{"compound": "tetragonal Ir5ZnAl4", "space_group": "No. 123", "method": "PET-OMat-S (machine-learned potential)", "lowest optical phonon at the zone centre (negative if imaginary) [cm⁻¹]": 61.52}
{"compound": "tetragonal ordered Zr0.625Ti0.375N", "space_group": "No. 123", "system": "point defect P_N (site 2 of 5), 6.25% P", "method": "HSE06", "density of states within about 0.4 eV of the Fermi level [states/eV per atom]": 0.309}
{"compound": "TiCo3", "system": "thin film exposing the (0001) face, about 8 Å thick, with Ta for the outermost Ti", "method": "r²SCAN", "work function [eV]": 5.11}
{"compound": "orthorhombic SrCu3O4", "space_group": "No. 65", "system": "point defect In_Cu (site 1 of 2), 1 in 12", "method": "PBEsol", "substitution energy [eV]": -0.64}
{"compound": "NaH2I", "space_group": "P21/m", "system": "Br substituting for I, 1 in 8", "method": "r²SCAN+D3(BJ)", "substitution energy [eV]": -0.51}
{"compound": "tetragonal NbMnRh6", "space_group": "No. 123", "system": "neutral point defect V_Rh (site 2 of 2), 32-atom cell", "method": "PBEsol+DMFT", "largest lasting moment of a d shell in the paramagnet [μB]": 3.824, "largest instantaneous moment of a d shell [μB]": 3.958}
{"compound": "Ga2SnI6", "space_group": "R3", "system": "sheet, 1 layer", "method": "r²SCAN+D3(BJ)", "formation energy [eV per atom]": -0.73}
{"compound": "rhombohedral CaIrO3 (0001)", "space_group": "No. 148", "system": "4.8 Å film", "method": "r²SCAN", "calculated band gap [eV]": 0.00, "experiment": "bulk CaIrO3 (post-perovskite, Cmcm): band gap 0.34 eV (resistivity)"}